First-principles data

PBEsol run on LaAlO3 (I4/mcm), at 16 GPa finished: volume = 10.1 Å³ per atom; vs experimental value: LaAlO3 (Pm-3m) at ambient pressure: volume = 11.11 Å³/atom (diffraction)
PET-MAD-S 1.6+D3(BJ) (machine-learned potential) run on ordered W0.25Mo0.75Se2 (P-6m2, no. 187), +1.5% [0001]/[11-20] shear strain finished: energy relative to the unstrained cell = 0.115 meV/atom, shear stress = 0.160 GPa
rev-vdW-DF2 run on ordered Hg0.5Cd0.5Se (P3m1, no. 156) finished: volume = 30.3 Å³ per atom
PBEsol run on NaCuGa2O4 (P-6m2) finished: volume = 11.6 Å³ per atom
r²SCAN run on ZrSnSSe3, sheet (remark: doubtful) finished: work function = 6.08 eV
LDA run on Al2SeS, sheet, +1% biaxial strain in its plane finished: computed smallest direct gap = 2.607 eV
PBEsol run on ordered Ge0.125Si0.875 (Amm2, no. 38) finished: volume = 20.4 Å³ per atom
PBE run on ordered ZnS0.5Se0.5 (P3m1, no. 156), +3% (0001) biaxial strain, out-of-plane dimension fixed (remark: doubtful) finished: static dielectric constant = 11.0
PBE run on Ni2InSb (P21, no. 4), under an applied pressure of 4 GPa finished: density of states within about 0.2 eV of the Fermi level = 0.464 states/eV per atom
PBE run on c-boron nitride, (001)-plane biaxial strain: +1% finished: density = 3.409 g/cm³, mean distance to the nearest neighbour = 1.578 Å, shortest distance from N to its first shell of neighbours = 1.578 Å, longest distance from N to its first shell of neighbours = 1.578 Å, strain normal to the (001) plane = -0.431 %; vs experimental value: unstrained BN (cubic, zincblende, F-43m): density = 3.48 g/cm³ (theoretical density)
PBE+D3 run on ordered In0.5Ga0.5P (P3m1, no. 156) finished: volume = 23.3 Å³ per atom
r²SCAN run on TiSnS4 (Cmmm, no. 65) (remark: doubtful: it includes the strain energy of another functional's geometry) finished: formation energy = -0.84 eV per atom
r²SCAN+D3(BJ) run on InSbSe2Te (R3m, no. 160) (remark: without LO-TO splitting) finished: highest zone-center phonon = 197 cm⁻¹
PBE run on SnCdSe2 (P4/mmm, no. 123), uniaxial ε_[001] = +2.4%, ε_⊥ = 0 (remark: doubtful: the differences between the cells may be largely numerical noise or rounding) finished: density of states within about 0.2 eV of the Fermi level = 0.206 states/eV per atom
PET-OMAD-S (machine-learned potential) run on HfMoS5 (Pm, no. 6) finished: volume = 22.4 Å³ per atom
PBE run on RbAu3O2 (P-3m1, no. 164) finished: density = 7.278 g/cm³, mean distance to the nearest neighbour = 2.341 Å, lattice constant a = 6.147 Å, lattice constant c = 4.938 Å, mean distance from the Au site to its 2 nearest neighbours = 2.041 Å